hybrid DFT (HSE06) gives trigonal CdZn5S4Te2 (P3m1, no. 156) (constrained to the MgZn5S4Te2 lattice) a calculated Eg^dir of 0.490 eV.
MN15-L predicts that tetragonal ScGaAlN3 (I4mm, no. 107) (uniaxial [001] strain of -1.6%) has a calculated Eg^dir of 1.431 eV.
HISS predicts that tetragonal Cs2CaMgAs2 (P-4m2, no. 115) has a calculated Eg^dir of 2.257 eV, a G_Hill of 14.21 GPa, a Young's modulus E in the Hill approximation of 35.18 GPa, a c11 of 51.53 GPa, a c12 of 11.92 GPa and a c13 of 13.09 GPa.
DD-RSH-CAM gives K4ZnSb2 (R-3m) a calculated Eg^dir of 1.884 eV.
hybrid DFT (HSE06) gives rhombohedral Pb4Hg3S6Se (R3m, no. 160) (under an applied pressure of 1 GPa) a calculated Eg^dir of 1.087 eV.
hybrid DFT (HSE06) predicts that rhombohedral Ag3AuTeSe (R3, no. 146) (+1.6% biaxial (0001) strain at constant perpendicular cell length) has a calculated Eg^dir of 1.532 eV, an energy relative to the unstrained structure of 3.332 meV/atom and a ⟨σ∥⟩ (tension positive) of 1.254 GPa.
evGW0@PBEsol gives monoclinic GeTiO4 (Cc, no. 9) ((100)-plane biaxial strain: +2%) (remark: doubtful: the cells may differ in a second way, such as a distortion that only some of them made, so their differences needn't come from the stated change) a calculated Eg^dir of 7.318 eV.
r²SCAN0 predicts that trigonal Zn3Hg3Se5Te (P3m1, no. 156) has a calculated Eg^dir of 0.589 eV.
hybrid DFT (HSE06) predicts that monoclinic Cu2GeS3 ((001)-plane biaxial strain: +1.5%) has a calculated Eg^dir of 1.305 eV, an energy relative to the unstrained structure of 3.971 meV/atom and a ⟨σ∥⟩ (tension positive) of 2.221 GPa. In experiments on unstrained Cu2GeS3 (Cc), the band gap is 1.65 eV (powder, 295 K, quantum-efficiency edge).
M05 predicts that rhombohedral GeHfO3 (R3m, no. 160) has a calculated Eg^dir of 5.859 eV.
hybrid DFT (HSE06) gives K2NiF4-type Ca2SiO4 (I4/mmm) a calculated Eg^dir of 6.952 eV.
DD-RSH-CAM gives perovskite KZnF3 (Pm-3m) a calculated Eg^dir of 11.96 eV.
hybrid DFT (HSE06) predicts that trigonal AgAlSe2 (P3m1, no. 156) (uniaxial [1-100] strain of +0.5%) has a calculated Eg^dir of 2.007 eV, an energy relative to the unstrained structure of -0.115 meV/atom and a uniaxial stress (+ tensile, − compressive) of 0.366 GPa. In experiments on unstrained AgAlSe2 (I-42d), the band gap is 2.7 eV (powder, diffuse reflectance).
hybrid DFT (HSE06) predicts that chalcopyrite CuAlTe2 has a calculated Eg^dir of 2.226 eV. In the lab, it shows a band gap of 2.06 eV.
evGW@r²SCAN gives tetragonal CsRb2TaSe4 (I-42m, no. 121) a calculated Eg^dir of 4.447 eV.
DFT (PBEsol) gives monoclinic Rb5Na3S4 (Pm, no. 6) a calculated Eg^dir of 1.789 eV.